{"formula": "wurtzite gallium antimonide", "sg": "P63mc", "measured": "GaSb (F-43m): shear modulus 34.2 GPa (isotropic average of measured elastic constants), longitudinal speed of sound 4.26 km/s (298 K); GaSb (sphalerite, F-43m): Poisson's ratio 0.3; GaSb (zincblende, F-43m): Young's modulus 88 GPa (isotropic polycrystal average), hardness 450 kgf/mm²", "xc": "DFT (PBEsol)", "polycrystalline shear modulus in the Voigt-Reuss-Hill approximation [GPa]": 30.06, "modulus of elasticity (Hill average) [GPa]": 75.32, "energy difference ΔE with respect to the zincblende phase [meV per atom]": 13.00, "ν (Hill average)": 0.253, "calculated Vickers hardness (empirical relation) [GPa]": 4.538, "speed of sound (longitudinal, polycrystalline) [km/s]": 4.038}
{"formula": "VCrNi10", "sg": "C2/m", "xc": "PET-OMat-S (machine-learned potential)", "polycrystalline shear modulus in the Voigt-Reuss-Hill approximation [GPa]": 97.05, "modulus of elasticity (Hill average) [GPa]": 250.4, "maximum zone-centre phonon frequency ω_max of the modelled cell [1/cm]": 298.1, "excess enthalpy over a mechanical mixture of Cmmm CrNi5 and Cmmm VNi5 [meV per atom]": -1.466, "ν (Hill average)": 0.290, "speed of sound (longitudinal, polycrystalline) [km/s]": 6.131}
{"formula": "La2AgAuIn2Ga4", "sg": "C2", "xc": "SevenNet-0 (machine-learned potential)", "polycrystalline shear modulus in the Voigt-Reuss-Hill approximation [GPa]": 13.23, "modulus of elasticity (Hill average) [GPa]": 37.33, "maximum zone-centre phonon frequency ω_max of the modelled cell [1/cm]": 202.7, "excess enthalpy over a mechanical mixture of Imm2 LaAuInGa2 and Imm2 LaAgInGa2 [meV per atom]": -1.660, "ν (Hill average)": 0.411, "speed of sound (longitudinal, polycrystalline) [km/s]": 3.320}
{"formula": "HfMn4Zn", "sg": "F-43m", "xc": "MACE-MPA-0 (machine-learned potential)", "polycrystalline shear modulus in the Voigt-Reuss-Hill approximation [GPa]": 64.20, "modulus of elasticity (Hill average) [GPa]": 168.6, "stiffness matrix element C11 [GPa]": 223.2, "stiffness matrix element C12 [GPa]": 113.7, "stiffness matrix element C44 [GPa]": 71.45, "maximum zone-centre phonon frequency ω_max of the modelled cell [1/cm]": 237.9}
{"formula": "AgICl6", "sg": "Fm-3m", "xc": "DFT (LDA)", "polycrystalline shear modulus in the Voigt-Reuss-Hill approximation [GPa]": 12.94, "modulus of elasticity (Hill average) [GPa]": 34.97, "stiffness matrix element C11 [GPa]": 86.48, "stiffness matrix element C12 [GPa]": 15.54, "stiffness matrix element C44 [GPa]": 5.54, "ν (Hill average)": 0.351}
{"formula": "BaNiPF", "sg": "P4/nmm", "xc": "MACE-MPA-0 (machine-learned potential)", "remark": "doubtful: it relaxed to a cell whose proportions differ from the given one's by over 8%", "polycrystalline shear modulus in the Voigt-Reuss-Hill approximation [GPa]": 57.36, "modulus of elasticity (Hill average) [GPa]": 142.3, "stiffness matrix element C11 [GPa]": 122.8, "stiffness matrix element C12 [GPa]": 37.00, "stiffness matrix element C13 [GPa]": 72.42, "stiffness matrix element C33 [GPa]": 317.3}
{"formula": "ordered BaSr0.5Ca0.5BiBr", "sg": "R3m", "xc": "rev-vdW-DF2", "polycrystalline shear modulus in the Voigt-Reuss-Hill approximation [GPa]": 11.42, "modulus of elasticity (Hill average) [GPa]": 29.87, "maximum zone-centre phonon frequency ω_max of the modelled cell [1/cm]": 149.2, "excess enthalpy over a mechanical mixture of R-3m BaCaBiBr and R-3m BaSrBiBr [meV per atom]": 5.494, "ν (Hill average)": 0.308, "speed of sound (longitudinal, polycrystalline) [km/s]": 2.916}
{"formula": "KTiF2BrCl", "sg": "I4/mmm", "xc": "SevenNet-0 (machine-learned potential)", "polycrystalline shear modulus in the Voigt-Reuss-Hill approximation [GPa]": 17.73, "modulus of elasticity (Hill average) [GPa]": 46.39, "maximum zone-centre phonon frequency ω_max of the modelled cell [1/cm]": 407.9, "excess enthalpy over a mechanical mixture of P4/mmm KTiF2Cl2 and P4/mmm KTiF2Br2 [meV per atom]": 1.178, "ν (Hill average)": 0.308, "speed of sound (longitudinal, polycrystalline) [km/s]": 4.667}